hexagonal Eu2NBr (P63/mmc, hexagonal), U: 5, valence: 2 by r²SCAN+U, with Eu²⁺ and U = 5 eV → energy position of the topmost occupied 4f state from r²SCAN+U 0.6 eV, lowest empty 4f level in r2SCAN+U 10.7 eV
hexagonal intermetallic YCo2 (P63/mmc, hexagonal) by DFT-PBE → computed bandgap 0.00 eV [expt.: YCo2 (Fd-3m): band gap 0 eV (a metal, no gap)]
monoclinic V3O6H (Cm, monoclinic) by DFT-r2SCAN → maximum on-site magnetic moment 1.30 μ_B, saturation magnetic polarisation J_s 0.49 T, magnetic energy difference ΔE = E_other − E_FM (lowest-energy other order) 6 meV per magnetic atom
Cs2PoBr6 (Fm-3m) by r²SCANh → E_form -1.34 eV/atom
orthorhombic POBr3 (Pnma, orthorhombic) by DFT-HSE06 → computed direct gap E_g^dir 4.50 eV
KTl2SbO6 (C2/m) by rev-vdW-DF2 → E_form -1.16 eV/atom
LaTcRh2Ga2 (Cmmm) by DFT-r2SCAN → magnetization M 0.23 μB/atom
cubic BaCl2 (Fm-3m, cubic) by r²SCAN+rVV10 → ρ 3.57 g/cm3, decomposition energy (negative if stable) 15 meV atom⁻¹, E_coh 4.63 eV/atom [expt.: BaCl2 (Pnma): cohesive energy 4.511 eV per atom (298 K); BaCl2 (α, Pnma): density 3.856 g/cm³]
tetragonal SnTh2N2Br (P4/nmm, tetragonal) by DFT-r2SCAN → computed bandgap 0.00 eV
(C2H6O)2(Br2) (C2) by r²SCAN+D4 → E_form -0.36 eV/atom
RbNi3O6 (Cmcm) by r²SCAN+rVV10 → E_form -1.23 eV/atom
cubic intermetallic DyRh4In3 (Im-3m, cubic) by the Hubbard-I limit (on PBEsol, with multiplets scaled to measurement) → f-ion valence in the Hubbard-I approximation 3, energy cost of promoting an electron from the occupied bands into the f states within Hubbard-I 2.8 eV